Crystal; Space group; System; expt.; Theory; Result
B1 cerium monosulfide; -; -; bulk modulus = 82 GPa (static compression); vdW-DF-cx; B0 98 GPa
AlB2-type lutetium diboride; -; -; a = 3.246, c = 3.704 Å (hexagonal); DFT (PBE); "a-axis length 3.237 angstrom; lattice constant c 3.706 angstrom"
barite-type potassium perchlorate; -; -; static permittivity = 5.9 (295 K, dielectric measurement at 2 MHz); HSE06+D3; total (electronic + ionic) dielectric constant 5.6
CsCl-type CdTm; Pm-3m, #221; -; -; OFR2; "elastic stiffness coefficient c33 90.5 GPa; elastic stiffness coefficient c44 51.3 GPa; elastic stiffness coefficient c66 51.3 GPa"
iridium; -; -; bulk modulus = 370 GPa (fcc); vdW-DF-cx; B0 383 GPa
tetragonal ammonium dihydrogen arsenate; I-42d, #122; -; volume = 9.53 Å³/atom (diffraction); MS2; volume 9.4 Å³/atom
tetragonal potassium azide; I4/mcm, #140; -; volume = 16.62 Å³/atom (diffraction); BLYP; volume 18.1 Å³/atom
orthorhombic germanium selenide; -; cell and ions relaxed in r2SCAN+rVV10; band gap = 1.0 eV (single crystal, optical absorption); CAM-B3LYP; theoretical Eg 3.84 eV